Calculated properties

Cd2PbS2Te (P3m1)
functional: PET-OMat-S (machine-learned potential)
volume: 32.8 Å³ per atom

CF5NS2 (P-1), at 3 GPa
functional: HSE06+D3(BJ)
remark: without LO-TO splitting
highest zone-center phonon frequency: 2020 cm⁻¹

Ir2PdGa3 (P4/mmm)
functional: GGA-PBEsol
remark: without LO-TO splitting
highest zone-center phonon frequency: 245 cm⁻¹

FeCo2NiN (P4/mmm)
functional: SevenNet-0 (machine-learned potential)
bulk modulus: 227 GPa

ScPdSi (P-6m2)
functional: HSE
elastic constant C33: 159.9 GPa
elastic constant C44: 56.58 GPa
Poisson's ratio (Hill average): 0.288
longitudinal speed of sound in a polycrystal: 6.009 km/s
transverse speed of sound in a polycrystal: 3.276 km/s
elastic Debye temperature: 427.2 K
observed: ScPdSi (orthorhombic TiNiSi type, Pnma): Debye temperature 354 K (calorimetric, heat capacity)

Mg2SiGeN4 (Pc)
functional: DFT-LDA
mean electron effective mass: 0.31 electron masses

Mg2BN2Br (C2/c)
functional: r²SCAN
lowest optical phonon at the zone centre (negative if imaginary): 66.59 cm⁻¹

spinel cadmium indium oxide, +1% equibiaxial strain in (110)
functional: GGA-PBEsol
lowest optical phonon at the zone centre (negative if imaginary): 80.37 cm⁻¹

Nb4NiRu (P2/m)
functional: HSE
density of states within about 0.4 eV of the Fermi level: 0.721 states/eV per atom

CsRbLi2ZrSe4 (P2)
functional: PET-OMAD-S+D3(BJ) (machine-learned potential)
lowest optical phonon at the zone centre (negative if imaginary): 41.00 cm⁻¹

Cd4HgS4Se (R3m)
functional: r²SCAN
formation energy: -0.69 eV per atom

chalcopyrite MgSiAs2 (I-42d), -1% biaxial strain in the (110) plane
functional: sX-LDA
computed band gap: 1.47 eV
observed: unstrained MgSiAs2 (I-42d): band gap 1.83 eV